Simulation summary

- rubidium potassium copper arsenide (Rb3KCu2As2) (Pm, #6), at the lattice parameters of Rb3KCu2P2: DD-PBE0 calculated minimum vertical band gap 2.002 eV
- Rb-Na-Bi compound Rb2NaBi (P63/mmc, #194), at the lattice parameters of K2NaBi: PBEsol (remark: doubtful: the gap is so narrow that the bands may be crossed or inverted) calculated minimum vertical band gap 0.079 eV
- silver aluminum titanium selenide (AgAlTiSe4) (I-4, #82): r2SCAN optical absorption threshold at 10 per micron 1.937 eV, reflectivity at 589 nm 35.28 %, refractive index n (λ = 589 nm) 3.666, extinction coefficient at 589 nm 0.941, refractive index n (λ = 193 nm) 1.885, extinction coefficient at 193 nm 1.459
- TeSeO4 (Ima2, #46), (100) biaxial strain, ε = -4.5%: DD-r²SCANH calculated minimum vertical band gap 4.548 eV
- lead zinc selenide (Pb3Zn4Se7) (Cm, #8): PBE0 calculated energy gap 2.30 eV
- zirconium titanium iron arsenide (Zr2Ti2Fe2As3) (P1, #1): HSE06 (remark: doubtful: it includes the strain energy of another functional's geometry) formation energy from the elements -0.54 eV/atom
- Pb2RuTaO6 (P4/mmm), +2% biaxial strain in the (110) plane: r²SCAN+SOC magnetic moment per atom 0.10 μB/atom
- Pt2Cu3 (I4/mmm): LDA formation energy from the elements -0.10 eV/atom
- Al2B4PAs5 (Cm, #8): r2SCAN direction-averaged hole mass m_h (harmonic mean) 0.351 m₀
- zirconium aluminum nitride (Zr3AlN) (Cmcm, #63), ε_[001] = +1.5%, uniaxial: HSEsol density of states N(E) averaged over approximately E_F ± 0.2 eV 0.374 states/eV per atom, E(ε) − E(0) 2.761 meV per atom, uniaxial stress σ (positive in tension) 3.362 GPa
- ordered Mg0.25Zn0.75Te (P3m1, #156): r²SCAN+D4 mean atomic volume 29.5 Å³/atom
- tetragonal BiOBr (P4/nmm), -4.5% biaxial strain in the (001) plane: GW (G0W0 from PBE) optical absorption threshold at 10 per micron 5.091 eV, reflectivity at 589 nm 17.16 %, refractive index n (λ = 589 nm) 2.414, extinction coefficient at 589 nm 0.000, refractive index n (λ = 193 nm) 3.078, extinction coefficient at 193 nm 1.898; vs measured: BiOBr (layered BiOBr, P4/nmm): refractive index 2.2 (nanostructure, at 1550 nm, in the basal plane, spectral ellipsometry)
- C8H10N14O4 (P-1, #2), (001) biaxial strain, ε = -1%: r²SCAN+D3(BJ) calculated energy gap 2.15 eV
- Hf-Au compound Hf5Au3 (P4/mmm, #123), under +4.5% shear between [110] and [001]: PBEsol density of states N(E) averaged over approximately E_F ± 0.2 eV 0.693 states/eV per atom, E(ε) − E(0) 8.733 meV per atom, tangential stress 3.388 GPa
- lead cadmium tin selenide (Pb2Cd2SnSe5) (P-1, #2), at 4 GPa: PBEsol mean atomic volume 24.0 Å³/atom
- LuTeF (Cmcm, #63): DD-RSH-CAM calculated minimum vertical band gap 3.085 eV